Computed values

BaIrO3 (barium iridium trioxide) (Pnma) / r2SCAN / largest atom-resolved magnetic moment: 0.17 μB / spontaneous magnetization: 0.06 T / spin polarization ratio at the Fermi energy (absolute value): 48 %; vs experimental value: BaIrO3 (9-layer polytype, C2/m): saturation moment per atom = 0.006 μB (5 K, magnetisation)
Ge2V2O7 (C2/c) / r²SCAN+U / largest atom-resolved magnetic moment: 1.45 μB / spontaneous magnetization: 0.00 T / E(lowest non-FM order) − E(FM): -3 meV per magnetic atom
PbBi30TcSe40S8 (P1) / r²SCAN+rVV10 (remark: the magnetic order is undecided) / largest atom-resolved magnetic moment: 1.97 μB / E(lowest non-FM order) − E(FM): 0.0 meV per magnetic atom
Sc5O2 (scandium oxide) (C2/c) / r2SCAN / largest atom-resolved magnetic moment: 0.27 μB / spontaneous magnetization: 0.00 T / spin polarization ratio at the Fermi energy (absolute value): 0.00 %
Ag4Ru6O19 (I23) / r2SCAN / largest atom-resolved magnetic moment: 0.95 μB / spontaneous magnetization: 0.04 T / spin polarization ratio at the Fermi energy (absolute value): 48 % / E(lowest non-FM order) − E(FM): -93 meV per magnetic atom
Mg5Cr7O16 (magnesium chromium oxide) (C2221) / r²SCAN+U (remark: the magnetic order is undecided) / largest atom-resolved magnetic moment: 2.44 μB / spontaneous magnetization: 0.32 T / E(lowest non-FM order) − E(FM): -9 meV per magnetic atom
V3Co2B4 (vanadium cobalt boride) (Immm) / r2SCAN / largest atom-resolved magnetic moment: 1.54 μB / spontaneous magnetization: 0.00 T / spin polarization ratio at the Fermi energy (absolute value): 0.00 % / E(lowest non-FM order) − E(FM): -5 meV per magnetic atom
Ni3Ta7O20 (P2/c) / r2SCAN (remark: the magnetic order is undecided) / largest atom-resolved magnetic moment: 1.59 μB / spontaneous magnetization: 0.03 T / spin polarization ratio at the Fermi energy (absolute value): 100 % / E(lowest non-FM order) − E(FM): -3 meV per magnetic atom
joegoldsteinite (manganese thiochromite) / r2SCAN / largest atom-resolved magnetic moment: 4.14 μB / spontaneous magnetization: 0.54 T / E(lowest non-FM order) − E(FM): -5 meV per magnetic atom; vs experimental value: ordered moment = 4.7 μB (powder, for Mn, 4.2 K, neutron diffraction), saturation moment per atom = 0.1857 μB (powder, 4.2 K, magnetisation)
intermetallic MgNi2 (Fd-3m) / r2SCAN / largest atom-resolved magnetic moment: 0.33 μB / spontaneous magnetization: 0.18 T / spin polarization ratio at the Fermi energy (absolute value): 34 % / E(lowest non-FM order) − E(FM): 5 meV per magnetic atom
Ni8PdPt3Ir4O32 (Pmmm) / r2SCAN / largest atom-resolved magnetic moment: 1.46 μB / spontaneous magnetization: 0.01 T / spin polarization ratio at the Fermi energy (absolute value): 16 % / E(lowest non-FM order) − E(FM): -16 meV per magnetic atom
Pb4Ru4O13 (Pmma) / r2SCAN / largest atom-resolved magnetic moment: 1.18 μB / spontaneous magnetization: 0.00 T / spin polarization ratio at the Fermi energy (absolute value): 0.00 %
CrNb14O15 (chromium niobium oxide) (Pmmm) / r2SCAN / largest atom-resolved magnetic moment: 2.24 μB / spontaneous magnetization: 0.00 T / spin polarization ratio at the Fermi energy (absolute value): 0.00 % / E(lowest non-FM order) − E(FM): -55 meV per magnetic atom
NdCuO3 (R-3c) / r2SCAN (remark: 4f moments left out) / largest atom-resolved magnetic moment: 0.73 μB / spontaneous magnetization: 0.00 T / E(lowest non-FM order) − E(FM): -103 meV per magnetic atom
Ru3Nb4O14 (ruthenium niobium oxide) (P42/mnm) / r2SCAN (remark: the magnetic order is undecided) / largest atom-resolved magnetic moment: 0.57 μB / spontaneous magnetization: 0.10 T / spin polarization ratio at the Fermi energy (absolute value): 100 % / E(lowest non-FM order) − E(FM): 4 meV per magnetic atom
LiGdAg2Ir2(SO4)6 (Cc) / r2SCAN (remark: the magnetic order is undecided) / largest atom-resolved magnetic moment: 6.88 μB / spontaneous magnetization: 0.18 T / E(lowest non-FM order) − E(FM): 0.0 meV per magnetic atom